| crystal | symmetry | system | theory | result | measured |
|---|---|---|---|---|---|
| Sr3BAsO3 | #194 | - | MACE-MPA-0 (machine-learned potential) | formation energy -2.47 eV per atom | - |
| ω-Ta | - | - | r2SCAN | volume 18.5 Å³ per atom | Ta (P-421m): volume = 18.44 Å³/atom (295 K, diffraction) |
| VSi | Cmmm | - | PBE | volume 13.1 Å³ per atom | - |
| B2 TiRu | #221 | - | r²SCAN+rVV10 | volume 14.4 Å³ per atom | volume = 14.42 Å³/atom (diffraction) |
| GaIn2AsSb2 | #156 | - | PET-OMat-S (machine-learned potential) | formation energy -0.14 eV per atom | - |
| B4N3Sb | #25 | - | PET-OMAD-S (machine-learned potential) | formation energy -0.17 eV per atom | - |
| ordered GeS0.4Se0.6 | #12 | at 1.5 gigapascals | r2SCAN | volume 20.6 Å³ per atom | - |
| SrFe2SnO6 | P4/mmm | - | HSE06 | largest spin moment on one atom 3.571 μB | - |